Task: estimate the GGA-PBEsol result for wurtzite magnesium oxide (uniaxial [1-100] strain of -0.8%).
Answer: length of lattice vector a 3.282 Å, lattice constant c 5.045 Å, density 2.831 g/cm3, average nearest-neighbor distance ⟨dNN⟩ 1.972 Å, shortest bond length from O to its first coordination sphere 1.972 Å and maximum distance from O to its first-shell neighbors 1.991 Å
As measured, unstrained MgO (magnesia, Fm-3m) has a density of 3.58 g/cm³.

Task: estimate the GGA-PBEsol result for CsTlP2S6 (Imm2) (biaxial ε∥ = -1.2%, (100) plane).
Answer: length of lattice vector a 7.105 Å, b-axis length 8.954 Å, lattice constant c 8.260 Å, density 3.739 g/cm3, average nearest-neighbor distance ⟨dNN⟩ 2.291 Å and shortest bond length from S to its first coordination sphere 1.981 Å

Q: What does r2SCAN meta-GGA give for ordered Ge0.5Si0.5O2 (P321) (biaxial ε∥ = -1%, (0001) plane)?
A: The length of lattice vector a is 5.054 Å, the lattice constant c is 8.914 Å, the density is 2.775 g/cm3, the average nearest-neighbor distance ⟨dNN⟩ is 1.659 Å, the shortest bond length from O to its first coordination sphere is 1.604 Å and the maximum distance from O to its first-shell neighbors is 1.742 Å.

Task: estimate the PBE+D3(BJ) result for Sb3As5O12 (P1).
Answer: length of lattice vector a 4.516 Å, b-axis length 5.505 Å, lattice constant c 13.20 Å, density 4.733 g/cm3 and average nearest-neighbor distance ⟨dNN⟩ 1.844 Å

Task: estimate the r2SCAN meta-GGA result for eta2-AlCu (C2/m) (uniaxial [001] strain of +1.5%).
Answer: length of lattice vector a 12.00 Å, b-axis length 4.051 Å, lattice constant c 6.957 Å, density 5.452 g/cm3, average nearest-neighbor distance ⟨dNN⟩ 2.456 Å and shortest bond length from Al to its first coordination sphere 2.379 Å
In the lab, unstrained AlCu (η, C2/m) shows a density of 5.31 g/cm³.

Q: What does PBE+U give for NaCoZr2F11 (C2/m)?
A: The length of lattice vector a is 9.212 Å, the b-axis length is 6.792 Å, the lattice constant c is 7.864 Å and the lattice angle β of the conventional cell is 116.0 deg.
In the lab, it shows a = 9.037, b = 6.7, c = 7.725 Å (diffraction, on the paper's own axes).

Task: estimate the GGA-PBE result for Na4AsBr (I4/mmm) (biaxial ε∥ = -3%, (001) plane).
Answer: length of lattice vector a 6.483 Å, lattice constant c 7.847 Å, density 2.485 g/cm3, average nearest-neighbor distance ⟨dNN⟩ 3.017 Å, shortest bond length from As to its first coordination sphere 3.017 Å and maximum distance from As to its first-shell neighbors 3.017 Å

Q: What does DFT-LDA give for TaNbC (P2/m)?
A: The length of lattice vector a is 4.910 Å, the b-axis length is 3.090 Å, the lattice constant c is 5.350 Å, the density is 11.70 g/cm3, the average nearest-neighbor distance ⟨dNN⟩ is 2.169 Å and the lattice angle β of the conventional cell is 90.11 deg.

Q: What does GGA-PBEsol give for Na2CdSnSe4 (C2/m) (biaxial ε∥ = -0.75%, (010) plane)?
A: The length of lattice vector a is 13.94 Å, the b-axis length is 3.989 Å, the lattice constant c is 6.859 Å, the density is 5.241 g/cm3, the average nearest-neighbor distance ⟨dNN⟩ is 2.769 Å and the shortest bond length from Se to its first coordination sphere is 2.662 Å.

Q: What does GGA-PBEsol give for Sc2GaAlO6 (P-6m2) (biaxial ε∥ = -3.6%, (0001) plane)?
A: The length of lattice vector a is 3.137 Å, the lattice constant c is 12.00 Å, the density is 4.588 g/cm3, the average nearest-neighbor distance ⟨dNN⟩ is 1.923 Å, the shortest bond length from O to its first coordination sphere is 1.811 Å and the maximum distance from O to its first-shell neighbors is 2.095 Å.

Task: estimate the GGA-PBEsol result for Mg2ZnO3 (P-3m1) (biaxial ε∥ = -0.8%, (0001) plane).
Answer: length of lattice vector a 2.973 Å, lattice constant c 7.339 Å, density 4.789 g/cm3, average nearest-neighbor distance ⟨dNN⟩ 2.098 Å, shortest bond length from Zn to its first coordination sphere 2.132 Å and maximum distance from Zn to its first-shell neighbors 2.132 Å

Task: estimate the GGA-PBEsol result for Ba2ZrPbO6 (P4/mmm) (at 2.5 GPa).
Answer: length of lattice vector a 4.218 Å, lattice constant c 8.392 Å, density 7.441 g/cm3, average nearest-neighbor distance ⟨dNN⟩ 2.263 Å and mean distance between the zirconium site and the 6 closest atoms 2.090 Å

Q: What does GGA-PBEsol give for Zr3GeO8 (I-42m)?
A: The length of lattice vector a is 5.003 Å, the lattice constant c is 10.43 Å, the density is 6.035 g/cm3, the average nearest-neighbor distance ⟨dNN⟩ is 1.946 Å, the shortest bond length from O to its first coordination sphere is 1.785 Å and the maximum distance from O to its first-shell neighbors is 2.164 Å.
Measurements on it find a = 5.005, c = 10.55 Å (neutron diffraction).

Task: estimate the GGA-PBE result for MgZn5O6 (R3) (2 GPa).
Answer: length of lattice vector a 5.656 Å, lattice constant c 15.74 Å, density 5.108 g/cm3, average nearest-neighbor distance ⟨dNN⟩ 1.983 Å, shortest bond length from Zn to its first coordination sphere 1.987 Å and maximum distance from Zn to its first-shell neighbors 2.007 Å

Task: estimate the GGA-PBEsol result for titanium nitride.
Answer: length of lattice vector a 4.205 Å, density 5.529 g/cm3, average nearest-neighbor distance ⟨dNN⟩ 2.102 Å, shortest bond length from Ti to its first coordination sphere 2.102 Å and maximum distance from Ti to its first-shell neighbors 2.102 Å
Experiment gives it a = 4.239 Å (fcc metal lattice, 298 K) and a density of 5.4 g/cm³ (cubic (fcc)).

Task: estimate the GGA-PBE result for ordered MnSe0.5Te0.5 (P-6m2) (biaxial ε∥ = +1.6%, (0001) plane).
Answer: length of lattice vector a 3.983 Å, lattice constant c 6.260 Å, density 6.109 g/cm3, average nearest-neighbor distance ⟨dNN⟩ 2.753 Å, shortest bond length from Mn to its first coordination sphere 2.724 Å and maximum distance from Mn to its first-shell neighbors 2.919 Å

Q: What does GGA-PBE give for Ga2Al2N3As (P3m1) (uniaxial [11-20] strain of +1%)?
A: The length of lattice vector a is 3.324 Å, the lattice constant c is 11.36 Å, the density is 4.713 g/cm3, the average nearest-neighbor distance ⟨dNN⟩ is 2.014 Å, the shortest bond length from Ga to its first coordination sphere is 1.988 Å and the maximum distance from Ga to its first-shell neighbors is 2.017 Å.

Q: What does GGA-PBE give for ordered Si0.5Ge0.5 (P3m1)?
A: The length of lattice vector a is 3.954 Å, the lattice constant c is 12.96 Å, the density is 3.813 g/cm3 and the average nearest-neighbor distance ⟨dNN⟩ is 2.405 Å.

Q: What does r2SCAN meta-GGA give for ordered GeSe0.5Te0.5 (Cm) (uniaxial [010] strain of -0.75%)?
A: The length of lattice vector a is 13.72 Å, the b-axis length is 4.029 Å, the lattice constant c is 11.98 Å, the density is 5.614 g/cm3, the average nearest-neighbor distance ⟨dNN⟩ is 2.659 Å and the shortest bond length from Te to its first coordination sphere is 2.771 Å.

Task: estimate the PBE+D3(BJ) result for AgH4BiO4 (P2/m).
Answer: length of lattice vector a 4.587 Å, b-axis length 3.761 Å, lattice constant c 6.493 Å, density 5.708 g/cm3, average nearest-neighbor distance ⟨dNN⟩ 1.267 Å and lattice angle β of the conventional cell 91.69 deg

Q: What does GGA-PBE give for LuZrPtAu3 (Cm) (16 GPa)?
A: The length of lattice vector a is 9.312 Å, the b-axis length is 3.471 Å, the lattice constant c is 7.011 Å, the density is 16.61 g/cm3, the average nearest-neighbor distance ⟨dNN⟩ is 2.805 Å and the shortest bond length from Pt to its first coordination sphere is 2.740 Å.

Q: What does GGA-PBE give for AgO (P42/mmc)?
A: The length of lattice vector a is 3.295 Å, the lattice constant c is 5.557 Å, the density is 6.817 g/cm3 and the average nearest-neighbor distance ⟨dNN⟩ is 2.155 Å.
When AgO (P21/c) is measured, the density is 7.5 g/cm³ (298 K).

Task: estimate the PBE+D3(BJ) result for Fe2PBr (P4mm) (ferromagnetic order).
Answer: length of lattice vector a 3.484 Å, lattice constant c 5.715 Å, density 5.327 g/cm3 and average nearest-neighbor distance ⟨dNN⟩ 2.334 Å

Task: estimate the GGA-PBEsol result for Hf4TiCN4 (R3m) (biaxial ε∥ = -3%, (0001) plane).
Answer: length of lattice vector a 3.070 Å, lattice constant c 39.41 Å, density 12.85 g/cm3, average nearest-neighbor distance ⟨dNN⟩ 2.193 Å, shortest bond length from Hf to its first coordination sphere 2.205 Å and maximum distance from Hf to its first-shell neighbors 2.251 Å

Q: What does GGA-PBE give for GeSi8C (Imm2)?
A: The length of lattice vector a is 3.728 Å, the b-axis length is 3.728 Å, the lattice constant c is 26.49 Å, the density is 2.791 g/cm3, the average nearest-neighbor distance ⟨dNN⟩ is 2.265 Å and the shortest bond length from C to its first coordination sphere is 2.102 Å.

Q: What does GGA-PBEsol give for gold (16 GPa)?
A: The length of lattice vector a is 3.981 Å, the density is 20.73 g/cm3, the average nearest-neighbor distance ⟨dNN⟩ is 2.815 Å, the shortest bond length from Au to its first coordination sphere is 2.815 Å, the maximum distance from Au to its first-shell neighbors is 2.815 Å and the dilatation ΔV/V is -7.135 %.
Measurements on Au (fcc, Fm-3m) at ambient pressure find a = 4.079 Å (298 K, X-ray diffraction). Measurements on Au (native gold, Fm-3m) at ambient pressure find a density of 19.3 g/cm³.

Q: What does GGA-PBE give for TiMo (Cmmm) (uniaxial [010] strain of -0.5%)?
A: The length of lattice vector a is 3.179 Å, the b-axis length is 4.643 Å, the lattice constant c is 4.314 Å, the density is 7.500 g/cm3, the average nearest-neighbor distance ⟨dNN⟩ is 2.679 Å and the shortest bond length from Ti to its first coordination sphere is 2.679 Å.

Task: estimate the GGA-PBEsol result for ordered Zr0.5Ti0.5O2 (P2/c) (biaxial ε∥ = +1.2%, (001) plane).
Answer: length of lattice vector a 5.543 Å, b-axis length 5.560 Å, lattice constant c 5.699 Å, density 4.370 g/cm3, average nearest-neighbor distance ⟨dNN⟩ 1.964 Å and shortest bond length from Zr to its first coordination sphere 2.059 Å
When unstrained Zr0.5Ti0.5O2 (orthorhombic, Pbcn) is measured, the density is 5.15 g/cm³ (theoretical density from unit cell).

Task: estimate the GGA-PBEsol result for hcp scandium.
Answer: length of lattice vector a 3.279 Å, lattice constant c 5.079 Å, density 3.157 g/cm3, average nearest-neighbor distance ⟨dNN⟩ 3.168 Å and minimum Sc–neighbor distance d_min 3.168 Å
In the lab, Sc (P63/mmc) shows a = 3.308, c = 5.267 Å (hcp, 298 K) and a density of 2.989 g/cm³ (hexagonal).

Task: estimate the GGA-PBEsol result for PbHg3SeTe3 (P4/mmm).
Answer: length of lattice vector a 6.096 Å, lattice constant c 5.939 Å, density 9.559 g/cm3, average nearest-neighbor distance ⟨dNN⟩ 2.970 Å, shortest bond length from Se to its first coordination sphere 2.970 Å and maximum distance from Se to its first-shell neighbors 3.048 Å

Task: estimate the GGA-PBEsol result for Cu2InAlO4 (R-3m) (uniaxial [0001] strain of +3%).
Answer: length of lattice vector a 3.028 Å, lattice constant c 35.60 Å, density 5.867 g/cm3, average nearest-neighbor distance ⟨dNN⟩ 1.923 Å, shortest bond length from Cu to its first coordination sphere 1.872 Å and maximum distance from Cu to its first-shell neighbors 1.883 Å

Task: estimate the r2SCAN meta-GGA result for RuAl2 (Fddd) (-1% uniaxial strain along [100]).
Answer: length of lattice vector a 4.657 Å, b-axis length 7.991 Å, lattice constant c 8.802 Å, density 6.287 g/cm3, average nearest-neighbor distance ⟨dNN⟩ 2.570 Å and shortest bond length from Ru to its first coordination sphere 2.570 Å
In the lab, RuAl2 (orthorhombic TiSi2 type, Fddd) shows a = 8.011, b = 4.716, c = 8.788 Å (ceramic, powder XRD, on the paper's own axes). In the lab, unstrained RuAl2 (Fddd) shows a density of 6.206 g/cm³ (X-ray).